Calculations on the (110) surface plane of L10 FePt [P4/mmm] (9.5 Å thick film) with PBEsol yield a work function φ of 5.02 eV.

With rev-vdW-DF2, we obtain for a thin film exposing the (110) face of IrAl (roughly 11 Å in thickness, outermost Al sites occupied by W) a work function φ of 5.20 eV.

Calculations on a thin film exposing the (001) face of CuAl5 (~13 Å slab cut parallel to {111} of the cubic parent structure, with Mg occupying the outermost Al sites) with PBEsol yield a work function φ of 3.53 eV.

Calculations on the (11-20) surface plane of rhombohedral Bi (9.2 Å thick film) with LDA yield a work function φ of 4.13 eV. As measured, Bi (A7, R-3m) has a work function of 4.36 eV (photoelectric).

With PBE, we obtain for the (001) surface of B20 RuGe [P213] (12.2 Å film) a work function φ of 4.55 eV.

With PBE, we obtain for a thin film exposing the (001) face of Au (roughly 12 Å in thickness, outermost Au sites occupied by Ta) a work function φ of 4.86 eV.

With AM05, we obtain for the (010) surface plane of ordered Hf0.5Ti0.5Ge [Amm2] (5.7 Å thick film) a work function φ of 3.75 eV.

Calculations on a bromine dopant on a tellurium site (site 1 of 2) in a sheet of WTe2 (4.17% Br-doped) with PBE yield a work function φ of 4.31 eV.

Calculations on the (010) surface plane of VPtNi [Imm2] (5.5 Å thick film) with PBE yield a work function φ of 4.50 eV.

With PBE, we obtain for the (11-20) surface of MoSiC2 [P63mc] (6.2 Å film) a work function φ of 4.70 eV.

With optB88-vdW, we obtain for the (11-20) surface plane of Ti2AlC MAX phase [P6_3/mmc] (7.6 Å thick film) a work function φ of 3.03 eV.

Calculations on the (11-20) surface of MoP [P-6m2] (9.6 Å film) with LDA yield a work function φ of 4.81 eV.

With PBE, we obtain for the (100) surface of Co2NiSi6 [I4/mmm] (5.7 Å film) a work function φ of 4.86 eV.

With PBE+D3(BJ), we obtain for an atomically thin sheet of NbMoSe4 [Pmmn] (4L) a work function φ of 5.52 eV.

Calculations on the (100) surface of NbAs [I41md] (5.2 Å film) with LDA yield a work function φ of 4.70 eV.

Calculations on a sheet of 4H-NbSe2 [P-6m2] (5 layers) with PBEsol yield a work function φ of 5.65 eV. As measured, NbSe2 (P63/mmc) has a work function of 5.9 eV.

Calculations on an atomically thin sheet of MoVS4 [Pmma] (2L) with PBE+D3(BJ) yield a work function φ of 5.97 eV.

Calculations on the (10-10) surface plane of NiAs-type SnCu (3.5 Å thick film) with WC yield a work function φ of 4.20 eV.

Calculations on the (10-10) surface plane of Cu2Al3 [P-3m1] (14.4 Å thick film) with LDA yield a work function φ of 4.81 eV.

With r²SCAN, we obtain for the (001) surface plane of SrSi2 [P4_332] (4.9 Å thick film) a work function φ of 3.30 eV.

Calculations on the (11-20) surface plane of NbTaC [P3m1] (7.8 Å thick film) with r²SCAN yield a work function φ of 3.45 eV.

Calculations on the (11-20) surface plane of BiPd [P6_3/mmc] (10.7 Å thick film) with PBEsol yield a work function φ of 4.36 eV.

Calculations on the (11-20) surface plane of ScIn3C3 [P-6m2] (9.5 Å thick film) with r²SCAN yield a work function φ of 3.55 eV.

With PBEsol, we obtain for the (100) surface plane of LaNi2Ge2 [I4/mmm] (6.2 Å thick film) a work function φ of 3.87 eV.

With rev-vdW-DF2, we obtain for an atomically thin sheet of ZrSnS2Se2 [P2/m] (1L) a work function φ of 6.30 eV.

Calculations on the (110) surface plane of MnZn [Pm-3m] (8.3 Å thick film) with LDA yield a work function φ of 4.79 eV.

With PBEsol, we obtain for the (010) surface plane of CoNiGeSi [Pmc2_1] (17.5 Å thick film) a work function φ of 4.38 eV.

With WC, we obtain for the (100) surface plane of WTiO4 [I-4m2] (5.8 Å thick film) a work function φ of 4.05 eV.

With LDA, we obtain for the (100) surface plane of V3B2 [P4/mbm] (11.5 Å thick film) a work function φ of 4.46 eV.

With PBEsol, we obtain for the (10-10) surface of NiAs-type PtSn [P63/mmc] (3.6 Å film) a work function φ of 4.48 eV.

Calculations on the (001) surface plane of ordered RuGe0.5Si0.5 [P2_1] (9.5 Å thick film) with PBE yield a work function φ of 4.54 eV.

Calculations on the (10-10) surface plane of Nb2C [P-3m1] (5.4 Å thick film) with PBEsol yield a work function φ of 3.43 eV.